DFT results

[r²SCAN] Cs2CoClF5 (I4mm, no. 107) (remark: doubtful: the run may have ended in a false, metastable or unconverged electronic or spin state): mean electron mass = 5.90 electron masses
[LDA] Al7As2Sb5 (R3m, no. 160): hole mass (harmonic mean over directions) = 0.202 m_e
[r²SCAN] V2CrCo6Al3 (Immm, no. 71): density = 7.006 g/cm³, mean distance to the nearest neighbour = 2.454 Å, lattice constant a = 4.031 Å, lattice constant b = 5.724 Å, lattice constant c = 12.09 Å, mean distance from Cr to its 8 nearest neighbours = 2.505 Å
[MGGAC] SnVGe2 (Pmc21, no. 26): theoretical band gap = 0.0 eV
[OFR2] Mo2Si (P-62m, no. 189): volume = 14 Å³ per atom
[HSE06] YAgAs (P63/mmc, no. 194): volume = 21 Å³ per atom
[HISS] Mg2ScSn (P4/mmm, no. 123), at 6 GPa: lowest optical phonon at the zone centre (negative if imaginary) = 166.3 cm⁻¹
[GGA-PBEsol] Y2O2Te (I4/mmm, no. 139), +1.6% biaxial strain in the (110) plane: lowest optical phonon at the zone centre (negative if imaginary) = 56.59 cm⁻¹
[r²SCAN+SOC] Sc3Pd2Ni (P4/mmm, no. 123), -1% uniaxial strain along [110]: volume = 17 Å³ per atom
[AM05] YSc2InN4 (Pmmm) (remark: doubtful: it includes the strain energy of another functional's geometry): energy of formation = -1.3 eV per atom
[PBEsol+SOC] CuAuF4 (C2/m, no. 12): net moment = 0.0 μB per atom
[r²SCAN] AgInTe2 (I-42d, no. 122), -1.6% biaxial strain in the (100) plane: volume = 34 Å³ per atom [measured: unstrained AgInTe2 (I-42d): volume 33.02 Å³/atom (diffraction)]
[SevenNet-l3i5 (machine-learned potential)] MgTaNi2 (P4/mmm, no. 123): volume = 15 Å³ per atom
[r²SCAN] BaSrAsBr (R3m, no. 160) (remark: without LO-TO splitting): top optical phonon = 162 cm⁻¹
[PET-OMAD-S (machine-learned potential)] MgCuAl (Cmcm, no. 63): lowest optical phonon at the zone centre (negative if imaginary) = 113.0 cm⁻¹
[mBEEF] YRhPtPd (Pmmm, no. 47): energy of formation = -0.8 eV per atom